DFT results

Calculations on cubic GaV4Se8 with optB88-vdW yield an enthalpy of formation of -0.76 eV/atom.

Calculations on Na3Sn2ClF6 in R-3c (using the r²SCAN-relaxed structure) with G0W0@r2SCAN, plus r2SCAN's shift by spin-orbit coupling yield a calculated band-gap energy of 5.75 eV. Experimentally, it has an optical gap of 3.88 eV (UV-vis-NIR diffuse reflectance edge).

Calculations on BaMn2P2 in I4/mmm with r2SCAN+D4 yield an enthalpy of formation of -1.05 eV/atom.

Calculations on CsHoZnTe3 in Cmcm with r2SCANh yield a lattice constant a of 4.403 Å, a b of 17.089 Å and a unit-cell parameter c of 11.652 Å. Measurements on it find a = 4.376, b = 16.721, c = 11.582 Å (153 K, X-ray diffraction, on the paper's own axes).

With rVV10, we obtain for BaSnS2 in P2_1/c an enthalpy of formation of -1.42 eV/atom.

With r2SCAN+D3, we obtain for rock salt PbS an ω_max(Γ) with LO-TO splitting of 224 cm-1 and a zone-center LO phonon frequency of 224 cm-1. When PbS (Fm-3m) is measured, the zone-centre LO phonon is 204.8 cm⁻¹ (300 K).

Calculations on corundum-type Ti2O3 in R-3c with r2SCAN+rVV10 yield a compression modulus of 237 GPa. When it is measured, the bulk modulus is 206 GPa (powder, synchrotron X-ray diffraction in a diamond anvil cell).

With DFT-PBEsol, we obtain for Co2FeSi in Fm-3m an enthalpy of formation of -0.39 eV/atom. In the lab, Co2FeSi (Fm-3m) shows a formation enthalpy of -154 kJ/mol (powder, 298 K, high-temperature direct synthesis calorimetry).